compound  space group  system  method  remark  result  experimental value
YNbO₂Se₂  P4̄m2  -  SevenNet-l3i5 (machine-learned potential)  doubtful: it relaxed to a cell whose proportions differ from the given one's by over 8%  E_form -1.30 eV/atom  -
Ni₂PdSn  Fm3̄m  -  rSCAN  -  E_form -0.21 eV/atom  -
BaSrNiWO₆  F4̄3m  +1.6% [001] uniaxial strain  mBJ  -  net magnetization 0.20 μB/atom  -
ZnO  P6₃mc  -  DFT (r2SCAN)  -  Debye characteristic temperature from elastic data 397.0 K  ZnO (wurtzite, P63mc): Debye temperature = 400 K (300 K)
rock-salt CsBr  Fm3̄m  -  MACE-MPA-0 (machine-learned potential)  without LO-TO splitting  highest-frequency Γ mode without LO–TO splitting 72 cm-1  CsBr (Pm-3m): highest zone-centre phonon = 76.39 cm⁻¹ (measured phonon dispersion)
zinc-blende GaP  F-43m  on the lattice of AlP  DFT-PBEsol  -  theoretical energy gap 1.49 eV  unstrained GaP (F-43m): band gap = 2.24 eV (300 K)
BiSbO₄  P4̄m2  -  DFT (r2SCAN)  doubtful  D(E) averaged from about 0.2 eV below to about 0.2 eV above EF 0.106 states/eV per atom  -
ThSb₂  P4/nmm  cell parameters taken from ThBi₂  DFT (r2SCAN)  -  D(E) averaged from about 0.2 eV below to about 0.2 eV above EF 0.412 states/eV per atom  -
BaAl₂B₂O₇  R32  ε_biax = +3% in the (0001) plane  DFT (r2SCAN)  -  average volume per atom 15.4 Å³/atom  -
AlAg  C2/m  ε_biax = -1% in the (100) plane  PBE+D4  -  theoretical energy gap 0.00 eV  -
ordered Mg₀.₅Zn₀.₅O  P4̄m2  -  DFT (LDA)  -  a-axis lattice constant 3.216 Å; c-axis lattice parameter 4.428 Å; mass density 4.411 g cm⁻³; mean NN distance 1.950 Å; minimum first-shell distance around O 1.947 Å; d_max from O to its first coordination shell 1.958 Å  -
ordered In₁.₅Al₀.₅O₃  R3  ε_biax = +2.4% in the (0001) plane  DFT-PBE  -  strain along the (0001) plane normal -1.956 %  -
HgZnSSe  R3m  -1.2% [0001] uniaxial strain  PET-OMAD-S (machine-learned potential)  -  total energy per atom referenced to zero strain 0.912 meV per atom; stress along the uniaxial loading direction (positive for tension) -1.018 GPa  -
Mo₃S₄Se₂  -  two-dimensional structure  DFT (LDA)  doubtful  E_vac − E_CBM 4.01 eV  -
zinc-blende Si₀.₅Ge₀.₅  F4̄3m  -  hybrid DFT (HSE06)  -  theoretical energy gap 1.19 eV  Si0.5Ge0.5 (alloy, amorphous): optical gap = 1.45 eV (film, hydrogenated a-Si,Ge:H, about 50 at.% Ge, glow discharge, Tauc plot)
Sr3CoIrO6  C2/c  -  PBE+U  -  net magnetization 0.18 μB/atom  -
MoReS₄  -  two-dimensional structure  PBE+SOC  -  E_vac − EF 4.50 eV  -
InGa2P3  Imm2  at 1 GPa  DFT-PBEsol  -  hole effective mass (harmonic mean over directions) 0.191 m_e; shear modulus (VRH average) 44.72 GPa; E_Hill 113.6 GPa; Hill-averaged Poisson ratio 0.270; longitudinal sound velocity vl (polycrystalline) 5.634 km s⁻¹  -
GaAlAsP  Pmm2  -  GFN1-xTB (tight binding)  -  average volume per atom 22.2 Å³/atom  -
Pb₂HfNbO₆  P4mm  9 GPa  DFT-PBEsol  -  total density of states (TDOS) at EF 0.417 states/eV per atom; enthalpy difference with respect to the P4/mmm structure 8.07 meV per atom  -
Heusler VFe₂Al  -  -  DFT-PBEsol  -  average volume per atom 11.2 Å³/atom  -
ordered Ta₀.₅Nb₀.₅Al₃  C2/m  -  DFT (LDA)  -  D(E) averaged from about 0.2 eV below to about 0.2 eV above EF 0.136 states/eV per atom  -
MoTi₂NbN₄  P2/m  -  rev-vdW-DF2  -  average volume per atom 10.0 Å³/atom  -
TaSbV₂O₁₀  Pm  -  DFT (LDA)  -  electron effective mass 2.01 m_e  -